{"formula": "ordered Ge0.5Sn0.5O2", "sg": "Cmmm", "xc": "PBE", "volume [Å³ per atom]": 11.4}
{"formula": "TiHfSr2O6", "sg": "P4/m", "case": "under biaxial strain of +1.5% in the (001) plane, other dimensions fixed", "xc": "PBE", "mean electron mass [electron masses]": 0.73}
{"formula": "In2NBr", "sg": "P-6m2", "xc": "r2SCAN+rVV10", "volume [Å³ per atom]": 25.9}
{"formula": "MoZrS4", "case": "sheet", "xc": "PBEsol", "remark": "doubtful", "density of states within about 0.2 eV of the Fermi level [states/eV per atom]": 0.560}
{"formula": "TiZr2HfO8", "sg": "Amm2", "xc": "LDA", "remark": "doubtful: it includes the strain energy of another functional's geometry", "energy of formation [eV per atom]": -3.74}
{"formula": "ordered In0.75Al0.25As", "sg": "Cm", "case": "Cm site ordering, fraction of unlike pairs = 46%", "xc": "PET-OMat-S (machine-learned potential)", "energy of formation [eV per atom]": -0.29}
{"formula": "orthorhombic palladium diselenide", "xc": "vdW-DF-cx", "theoretical band gap [eV]": 0.00, "observed": "band gap 0.4 eV (thermal gap)"}
{"formula": "Y6ScGaN8", "sg": "C2/m", "xc": "PBEsol", "energy of formation [eV per atom]": -1.63}
{"formula": "Mo3Ta", "sg": "Pmma", "xc": "PBE", "volume [Å³ per atom]": 16.3}
{"formula": "AlGaIn2P4", "sg": "P-4m2", "case": "-0.5% (001) biaxial strain", "xc": "HSE06@PBE", "theoretical band gap [eV]": 2.08, "observed": "unstrained Al0.25Ga0.25In0.5P (alloy, F-43m): band gap 2.25 eV (disordered alloy, at direct-indirect crossover composition)"}
{"formula": "Li9P2N", "sg": "R-3m", "case": "+1.5% (10-10) biaxial strain", "xc": "HSE06@PBE", "theoretical smallest direct gap [eV]": 2.120}
{"formula": "BP (boron monophosphide)", "sg": "P-6m2", "case": "under biaxial strain of +2% in the (0001) plane, other dimensions fixed", "xc": "rev-vdW-DF2", "theoretical smallest direct gap [eV]": 0.851, "observed": "BP (F-43m): smallest direct gap 4.25 eV (film, photo- and electroreflectance)"}